hexagonal K3Bi (space group P6_3/mmc); GGA-PBEsol; unit-cell edge length a: 6.122 Å; unit-cell edge length c: 10.87 Å; volumetric mass density: 3.070 g/cm³; ⟨dNN⟩: 3.569 Å; minimum distance from Bi to its nearest neighbors: 3.535 Å; maximum distance from Bi to its first-shell neighbors: 3.982 Å; vs experiment: a = 6.18, c = 10.93 Å (Na3As type), density = 2.98 g/cm³
monoclinic ZrVO4 (space group P2/c), antiferromagnetic order between adjacent (001) planes; r2SCAN meta-GGA; unit-cell edge length a: 4.866 Å; cell length b: 5.157 Å; unit-cell edge length c: 5.024 Å; volumetric mass density: 5.474 g/cm³; ⟨dNN⟩: 1.897 Å
C28H22O2S4 (space group P21/c), at 1 GPa; r2SCAN+D3(BJ); unit-cell edge length a: 10.43 Å; cell length b: 5.290 Å; volumetric mass density: 1.561 g/cm³; ⟨dNN⟩: 1.191 Å; minimum distance from C to its nearest neighbors: 1.077 Å; maximum distance from C to its first-shell neighbors: 1.438 Å; vs experiment: C28H22O2S4 (P21/c): a = 10.771, b = 5.514, c = 20.877 Å (single crystal, 293 K, single-crystal X-ray diffraction, on the paper's own axes)
trigonal CdZn5SSe5 (space group P3m1); GGA-PBEsol; unit-cell edge length a: 3.996 Å; unit-cell edge length c: 19.72 Å; volumetric mass density: 5.274 g/cm³; ⟨dNN⟩: 2.426 Å
cubic Zr6CuSn (space group Pm-3), uniaxial [111] strain of -1%; r2SCAN meta-GGA; unit-cell edge length a: 5.530 Å; volumetric mass density: 7.164 g/cm³; ⟨dNN⟩: 2.793 Å; minimum distance from Sn to its nearest neighbors: 3.099 Å; maximum distance from Sn to its first-shell neighbors: 3.115 Å; average transverse strain: 0.308 %
Sn2S3Se (space group P-1); r2SCAN+D3(BJ); unit-cell edge length a: 6.480 Å; cell length b: 7.398 Å; unit-cell edge length c: 7.399 Å; volumetric mass density: 4.731 g/cm³; ⟨dNN⟩: 2.591 Å; minimum distance from Se to its nearest neighbors: 2.683 Å
In2BiSbO8 (space group Immm); r2SCAN meta-GGA; unit-cell edge length a: 6.551 Å; cell length b: 6.728 Å; unit-cell edge length c: 7.003 Å; volumetric mass density: 7.406 g/cm³; ⟨dNN⟩: 2.031 Å
tetragonal Ge3SeTe2 (space group I4/mmm); r2SCAN meta-GGA; unit-cell edge length a: 4.149 Å; unit-cell edge length c: 17.54 Å; volumetric mass density: 6.072 g/cm³; ⟨dNN⟩: 2.875 Å
rhombohedral In6AlN3As4 (space group R3m); GGA-PBEsol; unit-cell edge length a: 3.527 Å; unit-cell edge length c: 67.69 Å; volumetric mass density: 7.224 g/cm³; ⟨dNN⟩: 2.536 Å
C4H10Cl2N10Zn (space group C2/c), +2.4% biaxial strain in the (001) plane; HSE06+D3; unit-cell edge length a: 13.74 Å; cell length b: 9.961 Å; unit-cell edge length c: 10.88 Å; volumetric mass density: 1.803 g/cm³; ⟨dNN⟩: 1.248 Å; minimum distance from Cl to its nearest neighbors: 2.277 Å; vs experiment: C4H10Cl2N10Zn (C2/c): a = 13.358, b = 9.694, c = 10.999 Å (single crystal, 120 K, single-crystal X-ray diffraction, on the paper's own axes)
orthorhombic Mg5TeSe4 (space group Immm), -1% equibiaxial strain in (100); HSE06 hybrid DFT; unit-cell edge length a: 3.944 Å; cell length b: 5.511 Å; unit-cell edge length c: 19.45 Å; volumetric mass density: 4.437 g/cm³; ⟨dNN⟩: 2.710 Å; minimum distance from Se to its nearest neighbors: 2.689 Å
Cu5Sn (space group Cmmm), at 8 GPa; r2SCAN meta-GGA; unit-cell edge length a: 3.767 Å; cell length b: 10.64 Å; unit-cell edge length c: 3.747 Å; volumetric mass density: 9.647 g/cm³; ⟨dNN⟩: 2.525 Å; minimum distance from Sn to its nearest neighbors: 2.632 Å
trigonal W2SSe2Te (space group P3m1), -0.8% equibiaxial strain in (0001); HSE06+D3; unit-cell edge length a: 3.259 Å; unit-cell edge length c: 13.30 Å; volumetric mass density: 9.299 g/cm³; ⟨dNN⟩: 2.505 Å; minimum distance from W to its nearest neighbors: 2.410 Å; maximum distance from W to its first-shell neighbors: 2.679 Å
Sr2YTaO6 (space group P21/c), at 4 GPa; r2SCAN meta-GGA; unit-cell edge length a: 5.769 Å; cell length b: 5.839 Å; unit-cell edge length c: 10.00 Å; volumetric mass density: 6.516 g/cm³; ⟨dNN⟩: 2.113 Å; minimum distance from Sr to its nearest neighbors: 2.488 Å
BaYCu2Ga2 (space group P-3m1); r2SCAN meta-GGA; unit-cell edge length a: 4.493 Å; unit-cell edge length c: 7.834 Å; volumetric mass density: 5.974 g/cm³; ⟨dNN⟩: 2.816 Å; minimum distance from Ba to its nearest neighbors: 3.577 Å; maximum distance from Ba to its first-shell neighbors: 3.917 Å
beta-quartz SiO2; HSE06 hybrid DFT; unit-cell edge length a: 5.064 Å; unit-cell edge length c: 5.542 Å; volumetric mass density: 2.432 g/cm³; ⟨dNN⟩: 1.608 Å; minimum distance from Si to its nearest neighbors: 1.608 Å; maximum distance from Si to its first-shell neighbors: 1.608 Å; vs experiment: a = 5.01, c = 5.47 Å (β-quartz), density = 2533 kg/m³, or 2.533 g/cm³ (β-quartz, high-temperature phase)
triclinic CuWO4 (space group P-1), under 6 GPa; r2SCAN meta-GGA (remark: doubtful: the cell's symmetry or starting geometry may have kept it from a lower structure); unit-cell edge length a: 4.538 Å; cell length b: 4.899 Å; unit-cell edge length c: 5.604 Å; volumetric mass density: 8.299 g/cm³; ⟨dNN⟩: 1.872 Å; minimum distance from O to its nearest neighbors: 1.805 Å; vs experiment: CuWO4 (distorted wolframite, P-1) at ambient pressure: density = 7.79 g/cm³ (single crystal, X-ray density, X-ray diffraction); CuWO4 (triclinic cuproscheelite, P-1): a = 4.709, b = 5.845, c = 4.884 Å (powder x-ray diffraction, on the paper's own axes)
hexagonal Na3Ba3As2Bi (space group P-62m), under 3 GPa; HSE06 hybrid DFT; unit-cell edge length a: 8.008 Å; unit-cell edge length c: 4.793 Å; volumetric mass density: 5.238 g/cm³; ⟨dNN⟩: 3.168 Å
triclinic Sr2HfVO6 (space group P-1); PBE+U; unit-cell edge length a: 5.645 Å; cell length b: 5.650 Å; unit-cell edge length c: 5.660 Å
Ba6Zn2HgIn3 (space group Immm); r2SCAN meta-GGA; unit-cell edge length a: 5.932 Å; cell length b: 8.412 Å; unit-cell edge length c: 17.80 Å; volumetric mass density: 5.608 g/cm³; ⟨dNN⟩: 3.621 Å; minimum distance from In to its nearest neighbors: 3.614 Å
orthorhombic FeB (space group Pnma), ferromagnetic configuration; GGA-PBEsol; unit-cell edge length a: 5.315 Å; cell length b: 2.941 Å; unit-cell edge length c: 3.958 Å; volumetric mass density: 7.157 g/cm³; ⟨dNN⟩: 1.955 Å; vs experiment: FeB (Pnma): a = 5.51, b = 2.95, c = 4.06 Å (powder, room-temperature XRD, on the paper's own axes), density = 6.75 g/cm³
Rb2InBiI6 (space group R3); HSE06 hybrid DFT; unit-cell edge length a: 8.805 Å; unit-cell edge length c: 22.22 Å; volumetric mass density: 4.195 g/cm³; ⟨dNN⟩: 3.246 Å
rhombohedral Mg2Cd2S3Se (space group R3m); HSE06 hybrid DFT; unit-cell edge length a: 4.129 Å; unit-cell edge length c: 40.52 Å; volumetric mass density: 3.735 g/cm³; ⟨dNN⟩: 2.503 Å
VPd4Au3 (space group Fmmm); r2SCAN meta-GGA; unit-cell edge length a: 5.687 Å; cell length b: 5.692 Å; unit-cell edge length c: 15.61 Å; volumetric mass density: 14.03 g/cm³; ⟨dNN⟩: 2.767 Å